At the r2SCAN+U level, triclinic Li$_3$Cr$_2$O$_5$ in P1, No. 1 shows a ρ$_{calc}$ of 3.98 g cm⁻³ and an energy relative to the most stable decomposition products of 17 meV/atom. According to r2SCAN+U, orthorhombic Fe$_2$O$_3$ in I2$_1$2$_1$2$_1$, No. 24 has a ρ$_{calc}$ of 4.83 g cm⁻³ and an energy relative to the most stable decomposition products of 43 meV/atom. In experiments on Fe2O3 (trigonal, R-3c), the density is 5240 kg/m³ (293 K). According to r2SCAN+U, with Yb²⁺ and U = 5 eV, La2YbSb4 in P-4m2 (U: 5, valence: 2) has a top of the occupied 4f states (r2SCAN+U) of -0.5 eV. At the DFT (r2SCAN) level, RbNiFeCl6 in P312 shows a calculated minimum direct band gap of 1.52 eV. According to DFT (r2SCAN), CuTiSnS4 in Imma has a formation enthalpy of -0.89 eV per atom. At the DFT (r2SCAN) level, tetragonal TaVO$_5$ in P4/nmm, No. 129 shows a volume of 13.2 Å³ per atom. In experiments on TaVO5 (Pnma), the volume is 16.19 Å³/atom (diffraction). At the hybrid DFT (HSE06) level, M'-YTaO$_4$ shows a calculated minimum direct band gap of 6.15 eV, a ρ$_{calc}$ of 7.53 g cm⁻³ and an energy relative to the most stable decomposition products of -61 meV/atom. In the lab, YTaO4 (C2/c) shows a band gap of 5.0 eV (transmittance). In the lab, YTaO4 (M' monoclinic, P2/c) shows a density of 7.55 g/cm³ (lightly doped phosphor). According to hybrid DFT (HSE06), LuHf2TaO8 in P2 has a calculated minimum direct band gap of 5.52 eV. According to DFT (PBEsol), hexagonal ThPaPt$_2$P$_2$ in P-6m2, No. 187 has a phonon-limited electrical resistivity at 300 K in the lowest-resistivity direction of 124.07 μΩ·cm, a ratio of the largest to the smallest principal resistivity of 1.35, a resistivity due to phonon scattering at 77 K, calculated with Ziman's formula of 30.47 μΩ·cm, a temperature coefficient of the phonon-limited resistivity at 300 K of 0.35 % per K, a Drude scattering time τ at 300 K of 6.4 fs and a plasma frequency (PBEsol) of 2.26 eV. At the DFT (r2SCAN) level, cubic Laves phase TaCo$_2$ shows a calculated bandgap of 0.00 eV. At the r2SCAN+U level, tetragonal MnOF$_2$ in I4/mcm, No. 140 shows a calculated bandgap of 0.00 eV. At the DFT (r2SCAN) level, LaCeNi4As4 in P4/mmm shows a net spin moment of 0.00 Bohr magnetons per atom. At the hybrid DFT (HSE06) level, tetragonal Cs$_3$AuF$_6$ in I4/m, No. 87 shows a calculated bandgap of 3.27 eV. At the r2SCAN+rVV10 level, rhombohedral GdTi$_3$Te$_6$ in R-3, No. 148 shows a ρ$_{calc}$ of 6.11 g cm⁻³, an energy relative to the most stable decomposition products of 51 meV/atom, an E$_{coh}$ of 4.42 eV per atom and a DOS(E$_F$) of 0.18 per eV per atom. According to DFT (PBE), hexagonal ZrBeSi in P6$_3$/mmc, No. 194 has a ρ$_{calc}$ of 4.87 g cm⁻³, an energy relative to the most stable decomposition products of -98 meV/atom, an E$_{coh}$ of 5.58 eV per atom and a DOS(E$_F$) of 0.14 per eV per atom. Measurements on ZrBeSi (P63/mmc) find a density of 4.95 g/cm³ (filled NiAs type, X-ray diffraction). At the DFT (r2SCAN) level, hexagonal HfO$_2$ in P-62m, No. 189 shows a volume of 9.8 Å³ per atom. In the lab, HfO2 (P21/c) shows a volume of 11.53 Å³/atom (diffraction). At the r2SCAN+rVV10 level, Tl2Ti(BO3)2 in R-3 shows a compression modulus of 37 GPa. At the r2SCANh level, tetragonal RbCaAs in P4/nmm, No. 129 shows a net spin moment of 0.00 Bohr magnetons per atom. At the r2SCAN+U level, MnCrO3 in P-1 shows a calculated bandgap of 1.28 eV. According to DFT (r2SCAN), rhombohedral Ag$_3$AsSe$_3$ in R3c, No. 161 has a volume of 24.0 Å³ per atom. In experiments on it, the volume is 23.06 Å³/atom (diffraction). At the PBEsol+DMFT at 600 K level, Cs2Co2Te2Cl in I4/mmm (double counting: following, kelvin: 600) shows a percentage of magnetic-ion-derived states at the poorer edge of the DMFT gap E$_g$, reported as 0 if E$_g$ is zero or set by a wide band of 0.0 %. At the PBEsol+DMFT at 600 K with a fixed double counting, paramagnetic level, tetragonal spinel CoV$_2$O$_4$ (double counting: fixed, kelvin: 600) shows a DMFT long-time local moment along one axis in the paramagnetic state, maximum over sites of 2.8 μ_B and a largest equal-time local moment along one axis in DMFT of 2.81 μ_B. At the r2SCAN+rVV10 level, orthorhombic K$_4$PdSe$_5$ in Pmma, No. 51 shows a net spin moment of 0.00 Bohr magnetons per atom. According to DFT (r2SCAN), TlCu3O2 in P-3m1 has a ρ$_{calc}$ of 7.31 g cm⁻³.